DFT results

Cd3Mg2SeTe4 (space group R3m), (11-20) surface plane, t_film = 4.5 Å; r²SCAN; calculated minimum direct band gap 2.698 eV
AgNbZr2 (space group P4/mmm); GGA-PBEsol; wavenumber of the lowest-lying optical phonon at the Brillouin zone centre (negative if imaginary) 117.5 cm^-1
In3S4 (space group P-1); r²SCAN; DOS near EF (about ±0.4 eV) 0.184 states/eV per atom
Sc2As (space group P4/nmm), (001) surface plane, t_film = 22.3 Å; TASK; work function Φ 1.46 eV
L10 NiFe (space group P4/mmm), (110) surface plane, t_film = 10.5 Å; vdW-DF; calculated VBM–CBM gap 0.00 eV
AuAg5La2Ca (space group Amm2); GGA-PBEsol; volume 23.1 Å³/atom
Ga2Ag7Au2 (space group C2/m); r²SCAN; shortest interatomic distance 2.641 Å
PdPt4MgSb (space group P4/mmm), neutral Pt vacancy, relative to the pure elements, supercell of 28 atoms; LAK (remark: doubtful: it includes the strain energy of another functional's geometry); E_f 0.93 eV
CuScGe (space group P-62m); r²SCAN; a 6.499 Å; lattice constant c 3.961 Å; vs measured: a = 6.518 Å (Guinier powder X-ray diffraction)
MnGa4 (space group Im-3m), Al substituting for Mn, 1 in 8; GGA-PBEsol; DOS near EF (about ±0.4 eV) 0.404 states/eV per atom; spin polarization near EF 5.58 %; maximum site-projected spin moment 0.693 Bohr magnetons
Sc2La2Sb2P (space group I4/mmm), (100) surface plane, t_film = 7.2 Å; HSE; DOS near EF (about ±0.2 eV) 0.852 states/eV per atom
GeBiSbTe4 (space group P2); r²SCAN; a 7.382 Å; cell parameter along the b axis 9.230 Å; lattice constant c 7.395 Å
LiHFeAsO5 (space group P-1), Cd-for-Li substitution, 1 in every 4 substituted; r²SCAN (remark: not the ground state); a 5.349 Å; cell parameter along the b axis 5.596 Å; lattice constant c 7.515 Å; ⟨d⟩ from the doped site to its 6 NNs 2.328 Å; volume change per atom 3.645 %
thorium(IV) nitride (space group R-3m); r²SCAN; a 3.874 Å; lattice constant c 27.46 Å; vs measured: a = 3.871, c = 27.385 Å (hR7)
Ta2Mo3S10 (space group Cm), sheet, 2 layers; r2SCAN+SOC; DOS near EF (about ±0.2 eV) 0.302 states/eV per atom
Pt3ZrTeSe7 (space group P3m1), neutral Pt vacancy (site 3 of 3), 36-atom cell; r2SCAN+D3(BJ); average outward displacement of the defect's nearest neighbors -0.181 Å; maximum change in position of a host atom 0.556 Å
ordered AlAs0.25Sb0.75 (space group I-42m), neutral As on the Al site (site 2 of 2), relative to the pure elements, supercell of 32 atoms; GGA-PBEsol; E_f 1.50 eV
iron(II) oxide (space group Fm-3m); HSEsol; magnetic moment 2.00 μ_B/atom
ScZrSe (space group P4/nmm); GGA-PBEsol; compression modulus 89 GPa
Ga2AlAsSb2 (space group Pm), Sn substituting for Ga (site 3 of 4), 1 in 8; optB88-vdW (remark: doubtful: it includes the strain energy of another functional's geometry); substitution energy E_sub 0.77 eV
ordered Ba0.5Sr0.5Al (space group Cmcm), (110) surface plane, t_film = 8.8 Å; rev-vdW-DF2; DOS near EF (about ±0.2 eV) 1.154 states/eV per atom
GaSrN (space group P4/nmm); PET-OMAD-S (machine-learned potential); compression modulus 69 GPa
Pd2ZrLa (space group P4/mmm), (110) surface plane, t_film = 9.5 Å; r²SCAN; ⟨dNN⟩ 2.804 Å; distance between the top and bottom atomic planes of the slab 7.628 Å; shortest interatomic distance 2.643 Å
FeHgC4N4S4 (space group I-4), neutral C on the N site, 28-site supercell; OFR2; DOS near EF (about ±0.4 eV) 0.182 states/eV per atom; spin polarization near EF -96.38 %; total magnetic moment per cell 8.999 Bohr magnetons; maximum site-projected spin moment 3.513 Bohr magnetons
MnAuO3 (space group P21/m), (100) surface, 4.4 Å film; r2SCAN+rVV10 (remark: not the ground state); maximum site-projected spin moment 3.384 Bohr magnetons
In2Sr2O5 (space group C2/m); r2SCAN+rVV10 (remark: doubtful); hole effective mass (harmonic mean over directions) 1.563 m_e
Zn3Mg2S2Te3 (space group Cm), neutral Zn vacancy (site 2 of 3), 30-site supercell; LDA (remark: doubtful: the moment doesn't fit the electron count, so bands are partly filled on this k-mesh); total magnetic moment per cell 0.691 Bohr magnetons; maximum site-projected spin moment 0.114 Bohr magnetons
titanium aluminide (space group I41/amd), (001) surface plane, t_film = 8.7 Å; PET-MAD-S 1.6 (machine-learned potential); specific surface energy 1.68 J m-2
Sc6YLa (space group P-6m2), neutral La on the Sc site (site 2 of 2), relative to the pure elements, supercell of 24 atoms; r2SCAN+SOC (remark: doubtful: it includes the strain energy of another functional's geometry); E_f 0.04 eV
Tl2O2ClBr (space group Pmm2), Te-for-Br substitution, 1 in every 4 substituted; SevenNet-0 (machine-learned potential) (remark: doubtful: it includes the strain energy of another functional's geometry); substitution energy E_sub 1.28 eV
BiIn3Au3Sb2 (space group P3m1), (11-20) surface plane, t_film = 4.6 Å; HSE (remark: doubtful: it includes the strain energy of another functional's geometry); specific surface energy 0.44 J m-2
LuYO3 (space group Pnma); HSE; median optical transition energy 10.54 eV